Calculated properties

Q: What does G0W0@PBE give for GeLi2PbS4 (I-42m) (on the r2SCAN structure)?
A: The computed min. direct gap is 3.36 eV.

Q: What does G0W0@r2SCAN, plus r2SCAN's shift by spin-orbit coupling give for the indium telluride In2Te3 (Imm2) (on the r2SCAN+rVV10 structure)?
A: The computed min. direct gap is 1.09 eV.
In the lab, In2Te3 (F-43m) shows a smallest direct gap of 1.14 eV (298 K).

Q: What does HSE06 give for the barium mercury sulfide BaHgS2 (Pmc21)?
A: The computed min. direct gap is 2.10 eV.

Task: estimate the B3LYP result for calcite (CCaO3).
Answer: computed min. direct gap 7.55 eV

Task: estimate the HSE06 result for hexagonal LaBr3 (P63/m) (on the r2SCAN+rVV10 structure).
Answer: computed min. direct gap 4.64 eV
When LaBr3 (P63/m) is measured, the band gap is 5.9 eV.

Q: What does r2SCAN0 give for K2Si4O9 (P63/m)?
A: The computed min. direct gap is 8.28 eV.

Task: estimate the r2SCAN0 result for orthorhombic perovskite GaLaO3 (on the r2SCAN structure).
Answer: computed min. direct gap 6.76 eV
In experiments on it, the band gap is 4.4 eV.

Task: estimate the rVV10 result for the cesium dysprosium cadmium selenide CsDyCdSe3 (Cmcm) (remark: 4f levels left out).
Answer: computed min. direct gap 1.82 eV
Experimentally, CsDyCdSe3 (Cmcm) has a band gap of 2.51 eV (single crystal, (001) face).